Simulation summary

Formula & Symmetry & experimental value & Theory & Remark & Result \\
\hline
Na₄FeO₃ & Cc, monoclinic & formation enthalpy = -1206 kJ/mol (298 K, acid solution calorimetry) & r2SCAN & - & heat of formation -1.42 eV atom⁻¹ \\
Cs₂AuSn & P-4m2, tetragonal & - & r2SCAN & - & ρ 5.34 g/cm3; atomization energy per atom 2.37 eV atom⁻¹ \\
Mg₂P₂O₇·3H₂O & P1, triclinic & - & r2SCAN & - & ion-clamped dielectric constant (r²SCAN) 2.56 \\
SrZnIn₂Se₄ & Cmc2₁, orthorhombic & - & r²SCAN+rVV10 & - & heat of formation -0.99 eV atom⁻¹ \\
Mn2Ir & P4/mmm & - & r2SCAN & the magnetic order is undecided & net magnetization 0.07 μ_B/atom \\
KPt2Zn & R-3m & - & r²SCAN+rVV10 & - & net magnetization 0.00 μ_B/atom \\
BaSrTc₂O₆ & P4/mmm, tetragonal & - & HSE06 & - & calculated bandgap 2.84 eV \\
LiAgIn₂Se₄ & Pmn2₁, orthorhombic & - & r²SCAN+rVV10 & - & heat of formation -0.76 eV atom⁻¹ \\
PdP₃ & Im-3, cubic & - & r2SCAN & - & heat of formation -0.29 eV atom⁻¹ \\
Ba₃MoB₂O₉ & Cm, monoclinic & - & r2SCAN & - & calculated Eg (direct) 3.09 eV \\
V₄CNH₂ & P2/c, monoclinic & - & r2SCAN & - & shear modulus μ 167 GPa; modulus of elasticity in tension 417 GPa \\
Mn₂Ni₄InSn & R-3m, rhombohedral & - & r2SCAN & - & cell volume per atom 13.7 A^3/atom \\